HSE06 predicts that BaGd2Se3 (C2/m, #12) (+1.6% (100) biaxial strain) has a volume of 28 Å³ per atom.
PBEsol gives LiTaO3 (Pm-3m, #221) a volume of 12 Å³ per atom. When LiTaO3 (R3c) is measured, the volume is 10.56 Å³/atom (diffraction).
PBEsol gives Mn2SSe (I41/amd) (remark: not the ground state) a volume of 17 Å³ per atom.
HSE06 predicts that KMn2F7 (Cmmm, #65) has a volume of 14 Å³ per atom.
GFN1-xTB (tight binding) gives Ga7N2P3As2 (R3m, #160) a volume of 20 Å³ per atom.
PET-OMat-S+D3(BJ) (machine-learned potential) gives C5FeO5 (C2/c) (at 1 GPa) a volume of 14 Å³ per atom. In experiments on C5FeO5 (C2/c) at ambient pressure, the volume is 16.01 Å³/atom (diffraction).
PBEsol gives LuSiO (R-3m, #166) a volume of 16 Å³ per atom.
r²SCAN+D3(BJ) predicts that C6H10Te6 (C2, #5) (under 6 GPa) has a volume of 13 Å³ per atom.
PBEsol gives Y6Au4AlGa (Pmmm) a volume of 22 Å³ per atom.
LDA predicts that RbRhS2 (R-3m) has a volume of 20 Å³ per atom.
r²SCAN+D3(BJ) predicts that HBr phase III (Cmc21) (remark: doubtful) has a volume of 22 Å³ per atom. In experiments on it, the volume is 23.36 Å³/atom (diffraction).
PBEsol predicts that Ti8Ir (I4/mmm) has a volume of 16 Å³ per atom.
HSE06 gives BaNiO2 (P3_121, #152) a volume of 17 Å³ per atom. When BaNiO2 (Cmcm) is measured, the volume is 15.58 Å³/atom (diffraction).
SevenNet-l3i5 (machine-learned potential) gives La2HfSn2 (Immm, #71) a volume of 31 Å³ per atom.
MACE-MPA-0 (machine-learned potential) predicts that CsRbNaYCl6 (F-43m) (-0.8% biaxial strain in the (001) plane) has a volume of 32 Å³ per atom.
rVV10 predicts that TaMnSe5 (P2_1/m, #11) (nonmagnetic calculation) has a volume of 21 Å³ per atom.